Computed values

r2SCAN+rVV10 predicts that SrGe2As2 in R-3m, No. 166 has a cell length a of 4.004 Å, a lattice constant c of 25.58 Å, a D_calc of 5.367 g/cm^3, a mean NN distance of 2.708 Å and an average interlayer distance d of 8.528 Å.

DFT-PBEsol predicts that Br substituting for Te (site 2 of 2) in La4AsTe3 in Cmmm (1 in 12) has an electronic DOS in a window of about ±0.4 eV centered on the Fermi energy of 0.564 states/eV per atom.

DFT-PBEsol predicts that YCoSb2(100) surface in P4/nmm, No. 129 (8.5 Å film) has an electronic DOS in a window of about ±0.2 eV centered on the Fermi energy of 0.670 states/eV per atom, a spin polarization ratio near the Fermi energy of -3.11 % and a highest spin moment of any atom of 0.653 Bohr magnetons.

DFT-PBEsol predicts that CoBiAsO5 in P-1, No. 2 (remark: doubtful) has a theoretical maximum bandgap in the neighbourhood of the Fermi energy of 0.387 eV.

DFT-PBEsol predicts that Cu4GaP10 in R3m, No. 160 has an electronic DOS in a window of about ±0.4 eV centered on the Fermi energy of 0.313 states/eV per atom.

DFT-PBEsol gives Y4SeS2(11-20) surface in R-3m, No. 166 (7.7 Å film) a specific surface energy of 1.14 J/m^2.

DFT-r2SCAN predicts that a neutral platinum antisite on the zinc site (8-fold site) in Mg5PtZn4 in P4/mmm, No. 123 (40-atom cell, from the pure elements) (remark: doubtful) has a formation energy E_f of -1.87 eV.

HSE03 predicts that V2MoAu(101) surface in P4/nmm, No. 129 (9.0 Å film) has a theoretical bandgap energy of 0.00 eV.

DFT-r2SCAN gives Sr2Nb2O7 in C2/m a harmonic mean of the directional hole effective masses of 1.983 mₑ.

DFT-PBEsol gives a neutral tin-site vacancy (7-fold site) in SrAu3Sn2 in P-1, No. 2 (24-atom cell) an electronic DOS in a window of about ±0.4 eV centered on the Fermi energy of 0.353 states/eV per atom.

HISS gives CsBi2F7(100) surface in Cmmm, No. 65 (7.3 Å film) an ionization potential of 7.78 eV.

DFT-r2SCAN gives WIr in P4/mmm, No. 123 an average volume per atom of 14.9 A^3/atom. In experiments on WIr (Pmma), the volume is 14.78 Å³/atom (diffraction).